CoFe(001) (P2/c, no. 13), 3.4 Å film / PBEsol / density of states N(E) averaged over approximately E_F ± 0.2 eV 1.001 states/eV per atom / spin polarisation near the Fermi level -66.62 % / largest local magnetic moment (spin contribution) 2.785 μB
epsilon-HfH2, neutral nitrogen interstitial defect (N(i)), 24-atom cell, H-rich / PBEsol / formation energy 0.0 eV
CuPt-ordered In0.5Ga0.5As(11-20), 8.4 Å film / PBEsol / IP 5.0 eV
Hf2TiC2O (I4/mmm), (110) surface, 6.8 Å film / PBEsol / density of states N(E) averaged over approximately E_F ± 0.2 eV 0.311 states/eV per atom
ZrO2(100) (P42/nmc, no. 137), 8.9 Å film / PBEsol (remark: doubtful: it includes the strain energy of another functional's geometry) / E_surf 1.6 J/m^2; vs measured: ZrO2 (tetragonal, P42/nmc): mean surface energy 0.9 J/m² (powder, nanostructure, surface enthalpy, nanocrystalline, area from XRD crystallite size, oxide melt solution calorimetry)
SmCd (Pm-3m) / r2SCAN / density of states N(E) averaged over approximately E_F ± 0.2 eV 3.688 states/eV per atom / average Fermi velocity 0.993 10⁵ m/s / spin polarisation near the Fermi level 83.95 % / largest local magnetic moment (spin contribution) 5.417 μB
InAlSbBi(11-20) (R3m, no. 160), 9.2 Å film / PBE / IP 4.5 eV
InGa3Te2Se2 (P3m1) / PBE+D3(BJ) / unit-cell edge length a 3.995 Å / lattice parameter c 16.30 Å
YNbSe4 (P2/m, no. 10), nanosheet, 3 layers / vdW-DF / work function 5.8 eV
BiSbSeTe2 (R3m, no. 160), nanosheet, 3 layers / PBE+D3(BJ) (remark: doubtful) / IP 4.7 eV
Hf3NbS8 (P2/m), neutral Nb-on-Hf antisite (site 1 of 3), 24-atom cell / PBEsol / density of states N(E) averaged over approximately E_F ± 0.4 eV 0.352 states/eV per atom
Hf9Si9C16P2 (Cm, no. 8), close pair / PBEsol (remark: doubtful) / energy change ΔE on forming the pair from isolated defects 2.549 eV
ZrOSe(001) (P213, no. 198), 11.6 Å film / LDA / calculated band gap 1.4 eV
ZnBi(001) (Pbca, no. 61), 8.3 Å film / PBE / IP 4.0 eV
MoGeSi(110) (I4mm, no. 107), 6.9 Å film / r2SCAN / E_surf 2.0 J/m^2
L12 LaSn3 (Pm-3m), (111) surface, 13.7 Å film / PW91 / work function 3.7 eV
Al, thin (110)-oriented layer, about 7 Å thick, with In for the outermost Al / PBEsol / density of states N(E) averaged over approximately E_F ± 0.2 eV 0.500 states/eV per atom
Zn6MoWN8 (Pm, no. 6) / r2SCAN / average distance from Mo to its 4 nearest neighbors 1.869 Å / average distance from W to its 4 nearest neighbors 1.877 Å
WSSe (P3m1, no. 156), neutral selenium-on-sulfur antisite defect (SeS) (site 3 of 4), 36-atom cell, from the pure elements / PBE+D3(BJ) / formation energy 0.5 eV
La3In (Fm-3m, no. 225) / r²SCAN+rVV10 / density of states N(E) averaged over approximately E_F ± 0.4 eV 1.639 states/eV per atom
In6N5As (R3, no. 146) / PET-OMAD-S (machine-learned potential) / heat of formation 0.1 eV per atom
ordered In0.5Ga0.5Se (P-3m1, no. 164) / PET-OMat-S+D3(BJ) (machine-learned potential) (remark: without LO-TO splitting) / highest phonon wavenumber at q = 0 (without LO–TO splitting) 259 1/cm
wurtzite AgBr(11-20) (P63mc, no. 186), 17.4 Å film / PBEsol / electron affinity χ 4.8 eV; vs measured: AgBr (Fm-3m): electron affinity 3.5 eV (p-type)
In2GaS4 (P3m1) / PBE+D3(BJ) / heat of formation -0.6 eV per atom
rock-salt RbBr (Fm-3m), (110) surface, 12.4 Å film / r²SCAN+D4 / electron affinity χ 1.3 eV
Sn2GeSe6 (C2/m, no. 12), neutral germanium-on-tin antisite defect (GeSn), 27-atom cell, from the pure elements / PET-OMAD-S+D3(BJ) (machine-learned potential) / formation energy 0.6 eV
β-Si3N4 (P63/m), neutral H interstitial, 42-atom cell / PBE (remark: doubtful: the moment doesn't fit the electron count, so bands are partly filled on this k-mesh) / total magnetization of the cell 0.554 μB / largest local magnetic moment (spin contribution) 0.019 μB
Li3As(111) (Pm-3m, no. 221), 11.4 Å film / PBEsol / E_surf 0.5 J/m^2
BaSrF2I2 (R-3m, no. 166) / PBEsol / unit-cell edge length a 4.261 Å / lattice parameter c 36.15 Å
zircon-type ZrSiO4 / HSE06@PBE / calculated band gap 6.8 eV; vs measured: band gap 7.1 eV (estimate from synchrotron-excited luminescence spectra)
TiNiSi2(100) (Pmn21, no. 31), 3.8 Å film / PBEsol / density of states N(E) averaged over approximately E_F ± 0.2 eV 0.629 states/eV per atom
Sr2Cu3NiAs4 (C222, no. 21) / SevenNet-l3i5 (machine-learned potential) / heat of formation -0.6 eV per atom